Q: What does GGA-PBEsol give for Nb2TiWO8 [Cm] (-1.5% uniaxial strain along [001])?
A: The N(E) within ~0.4 eV of EF is 0.302 states/eV per atom, the strain energy Es is 2.361 meV atom⁻¹ and the uniaxial stress (tension positive) is -3.363 GPa.

Task: estimate the GGA-PBE result for MgCoO2 [P3m1, trigonal] (fixed MgMnO2 cell).
Answer: net magnetic moment μ 0.8 Bohr magnetons per atom

Q: What does r²SCAN give for Ga2AlPSb2 [P3m1, trigonal] (+1.5% equibiaxial strain in (0001))?
A: The relative change in the (0001) interplanar spacing is -0.687 %.

Q: What does GGA-PBEsol give for TiTaRuCu [P4mm, tetragonal]?
A: The N(E) within ~0.2 eV of EF is 0.590 states/eV per atom and the mean Fermi velocity ⟨vF⟩ is 2.748 10⁵ m/s.

Q: What does GGA-PBEsol give for MnZnS2 [Cm, monoclinic] (+0.75% equibiaxial strain in (001))?
A: The max. atomic spin moment ms is 4.008 μ_B, the strain energy Es is 0.622 meV atom⁻¹ and the mean in-plane stress σ∥ (positive = tensile) is 0.762 GPa.

Q: What does GGA-PBE give for TiSn2Si3O12 [P2] (+2% biaxial strain in the (100) plane, other dimensions held)?
A: The calculated minimum direct energy gap is 3.494 eV.

Task: estimate the PET-OMat-S (machine-learned potential) result for Cu2MnSn [Ama2, orthorhombic] (remark: not the ground state).
Answer: wavenumber of the lowest-lying optical phonon at the Brillouin zone centre (negative if imaginary) 63.53 cm⁻¹

Task: estimate the GGA-PBE result for Pt6ZnSn [P4/mmm] (-1.2% uniaxial strain along [001]).
Answer: mean lateral strain ε_lat 0.467 %

In experiments on Cd0.25Zn0.75S (alloy, P63mc), the band gap is 3.2 eV (film, optical absorption).
Task: estimate the GGA-PBE result for CdZn3S4 [P3m1, trigonal] (-2.4% axial strain in the [1-100] direction).
Answer: calculated energy band gap 1.6 eV

Q: What does GGA-PBEsol give for TaNbRu2Co2 [Imm2]?
A: The a is 4.783 angstrom, the unit cell dimension b is 4.981 angstrom, the cell length c is 6.887 angstrom, the D_calc is 12.02 g/cm³ and the average nearest-neighbor distance ⟨dNN⟩ is 2.546 angstrom.

Task: estimate the GGA-PBEsol result for V2TaTiC4 [C2/m, monoclinic].
Answer: Ti-site bond length averaged over the 6 nearest neighbours 2.146 angstrom

Q: What does GGA-PBEsol give for double perovskite MgLa2TiO6 (+0.8% axial strain in the [100] direction)?
A: The distance from La to its farthest first-shell neighbor is 2.785 angstrom and the mean lateral strain ε_lat is -0.258 %.